Simulation summary

Calculations on InGaAlP3 (Imm2) ((001)-plane biaxial strain: +3%) with PBE yield a volume of 23.3 Å³ per atom. Calculations on Na6LiAgS4 (C2/m) with PBEsol yield a volume of 22.8 Å³ per atom. With PBE, we obtain for Pt3Cu (Pmmm) (ε_[001] = -2.4%, uniaxial) a volume of 14.7 Å³ per atom. Calculations on CdGa2O4 (I-4) with r2SCAN yield a volume of 14.3 Å³ per atom. With r2SCAN, we obtain for ordered In0.125Ga0.75Al0.125N (Pm) ((010)-plane biaxial strain: +1%) a volume of 11.9 Å³ per atom. Calculations on Cs2LiCoF6 (R-3m) ((0001)-plane biaxial strain: +2%) with SevenNet-0 (machine-learned potential) yield a volume of 16.7 Å³ per atom. With r2SCAN, we obtain for TiCo (Pm-3m) (remark: not the ground state) a volume of 13.3 Å³ per atom. Calculations on VNiSi (F-43m) with LDA yield a volume of 13.0 Å³ per atom. Calculations on Ca5ZnO6 (P-6m2) ((0001)-plane biaxial strain: +1.5%) with r2SCAN yield a volume of 16.1 Å³ per atom. With PET-OMAD-S (machine-learned potential), we obtain for ordered Ta0.25Nb0.75 (Fm-3m) ((001)-plane biaxial strain: -2%) a volume of 17.3 Å³ per atom. Calculations on ordered Mg0.25Hg0.75S0.75Se0.25 (Pm) with SevenNet-0 (machine-learned potential) yield a volume of 27.0 Å³ per atom. With PET-OMAD-S+D3(BJ) (machine-learned potential), we obtain for β-P4S5 (ε_[001] = +1.5%, uniaxial) a volume of 19.7 Å³ per atom. In experiments on unstrained P4S5 (P21/m), the volume is 23.20 Å³/atom (diffraction). With r²SCAN+D3(BJ), we obtain for ordered InP0.6As0.4 (R3m) a volume of 26.4 Å³ per atom. With GFN1-xTB (tight binding), we obtain for ordered Si0.5Ge0.5 (Ama2) a volume of 23.1 Å³ per atom. With WC, we obtain for ordered Mg0.5Zn0.5O (P3m1) ((0001)-plane biaxial strain: -0.75%) a volume of 11.8 Å³ per atom. With LDA, we obtain for PbSnSbH (Amm2) a volume of 22.4 Å³ per atom.